DFT results

1. LaPt3 (Pm-3m): DFT-PBE magnetization M 0.0 μ_B/atom
2. Li2Eu2H5F (P4/mmm): DFT-r2SCAN magnetization M 1.4 μ_B/atom
3. BaNiS2 (I2_12_12_1): DFT-HSE06 magnetization M 0.0 μ_B/atom
4. Ni2BeSi (Fm-3m): DFT-r2SCAN magnetization M 0.0 μ_B/atom
5. YFe(BO3)2 (P-31c): r2SCAN+U magnetization M 0.0 μ_B/atom
6. 2H-TaS2 (P63/mmc): optB86b-vdW magnetization M 0.0 μ_B/atom
7. cubic distrontium silicide: DFT-r2SCAN magnetization M 0.0 μ_B/atom
8. CsTaN2 (I-42d): r2SCAN+rVV10 magnetization M 0.0 μ_B/atom
9. MnNi4Be2Bi (P4/nmm): r2SCAN+rVV10 magnetization M 0.0 μ_B/atom
10. BaMg2Mo3O12 (P2_13): r2SCAN+U magnetization M 0.0 μ_B/atom
11. CuFe5O8 (R-3m): r2SCAN+U magnetization M 0.4 μ_B/atom [experiment: Cu0.5Fe2.5O4 (alloy, Fd-3m): saturation moment per atom = 0.7 μB (saturation magnetization at 10 K)]
12. Sr2Ga2B2O5(BO3)2 (P-1): DFT-r2SCAN magnetization M 0.0 μ_B/atom
13. magnesium sulfate (I-4): DFT-r2SCAN magnetization M 0.0 μ_B/atom
14. LiTcO3 (R3c): DFT-r2SCAN magnetization M 0.0 μ_B/atom
15. lithium hexafluorotitanate (P4_2/mnm): DFT-HSE06 magnetization M 0.0 μ_B/atom
16. CrV3O8 (Cm): r2SCAN+U magnetization M 0.4 μ_B/atom
17. CsMgBi (P6_3/mmc): r2SCAN+rVV10 magnetization M 0.0 μ_B/atom
18. AlReTcO6 (P4_2nm): DFT-r2SCAN magnetization M 0.0 μ_B/atom
19. anticotunnite lithium oxide: DFT-PBE magnetization M 0.0 μ_B/atom
20. ThAgIn (P6_3mc): DFT-PBE magnetization M 0.0 μ_B/atom
21. Na2SnO3 (C2/c): r2SCAN+rVV10 magnetization M 0.0 μ_B/atom
22. BiSbBr2 (C2/m): vdW-DF-cx magnetization M 0.0 μ_B/atom
23. CoGeF8 (Imm2): DFT-r2SCAN magnetization M 0.0 μ_B/atom
24. K3Ag3P2 (R-3m): DFT-r2SCAN magnetization M 0.0 μ_B/atom